[SevenNet-0 (machine-learned potential)] orthorhombic FeSb2 (Pnnm): volume per atom = 20.4 A^3/atom [observed: volume = 20.32 Å³/atom (diffraction)]
[PBEsol0] trigonal Ge3Sn (P3m1) (remark: doubtful: the step to a band edge, which was taken from another method's bands, may not hold here): theoretical Eg (direct) = 0.474 eV
[PBE] monoclinic Nb2O5 (P2/m), -2% axial strain in the [010] direction: effective mass of electrons = 0.75 m_0 [observed: Nb2O5 (α): electron mass = 4 m_e (oxygen-deficient, n-type, Seebeck effect)]
[PBE+U] Co3Mn4O6F6 (I-43m): magnetic moment = 0.37 μB/atom
[SevenNet-0 (machine-learned potential)] cubic LaO6ScSnTi (F-43m): lowest optical phonon frequency at Γ (imaginary shown as negative) = -222.7 cm^-1
[r2SCAN] rhombohedral CuNbO3 (R-3c): effective mass of electrons = 0.53 m_0
[PBE] hcp Rh (P6_3/mmc): volume per atom = 14.1 A^3/atom [observed: Rh (Fm-3m): volume = 13.75 Å³/atom (diffraction)]
[r2SCAN] Nb2SeTe3, two-dimensional crystal, +1.6% uniaxial strain along the shortest lattice vector, other dimensions fixed: work function = 5.30 eV
[LDA] monoclinic F2OSn2 (C2/m), -2.25% axial strain in the [001] direction: volume per atom = 17.1 A^3/atom [observed: unstrained F2OSn2 (C2/m): volume = 18.87 Å³/atom (diffraction)]
[PBE+U] tetragonal CdMnO4Zn (P4_122): lattice parameter a = 6.250 Å, unit-cell parameter c = 8.627 Å
[PBE+U] hexagonal Mn2O9RuSr3 (P6_3/mmc): magnetic moment = 0.00 μB/atom
[PET-OMAD-S (machine-learned potential)] trigonal C3GeSi3Sn (P3m1): volume per atom = 13.9 A^3/atom
[PBE+D3(BJ)] SnPt2S6 (P-3m1), +1% biaxial strain in the (0001) plane: lattice parameter a = 3.637 Å, unit-cell parameter c = 15.09 Å, crystallographic density Dx = 6.734 g cm⁻³, avg. NN distance rNN = 2.462 Å, minimum first-shell coordination distance d_min of Sn = 2.574 Å, maximum distance from Sn to its first-shell neighbors = 2.574 Å
[PBE] Se2Sn, two-dimensional crystal: IP = 6.04 eV
[r2SCAN] orthorhombic Al2AsSb (Pmm2), fixed Ga2AsSb cell: avg. NN distance rNN = 2.535 Å, mean distance d_avg of the 4 nearest atoms from the Al site = 2.558 Å
[LDA] triclinic As4Cd2GeSn (P1): volume per atom = 26.0 A^3/atom
[LDA] orthorhombic BaHfO6SrZr (Pmmm), +1% axial strain in the [001] direction: effective mass of electrons = 0.47 m_0
[LDA] H2O (C2221): formation enthalpy = -1.36 eV atom⁻¹ [observed: H2O (ice I (hexagonal), P63/mmc): formation enthalpy = -292.72 kJ/mol (273 K)]
[PBE] orthorhombic PdSi2Ti (Pmn2_1), (001) in-plane biaxial strain of -3%: lattice parameter a = 3.798 Å, lattice parameter b = 5.697 Å, unit-cell parameter c = 5.230 Å, crystallographic density Dx = 6.176 g cm⁻³, avg. NN distance rNN = 2.497 Å, minimum first-shell coordination distance d_min of Ti = 2.547 Å
[r2SCAN] monoclinic N8Sc7Y (C2/m) (remark: doubtful): effective mass of electrons = 0.24 m_0
[PBE] MoTe4W, two-dimensional crystal: electronic density of states near the Fermi level (within about 0.2 eV) = 0.189 states/eV per atom
[PBEsol] B1 InN: VRH shear modulus G = 104.2 GPa, E_Hill = 261.6 GPa, elastic constant C11 = 286.4 GPa, elastic constant C12 = 124.0 GPa, elastic constant C44 = 123.1 GPa
[BLYP] trigonal MoN2Ta (P-3m1), (10-10) in-plane biaxial strain of -0.8%: volume per atom = 10.8 A^3/atom
[PBE] rhombohedral S2Se5Zn7 (R3m), +0.75% axial strain in the [0001] direction: volume per atom = 22.7 A^3/atom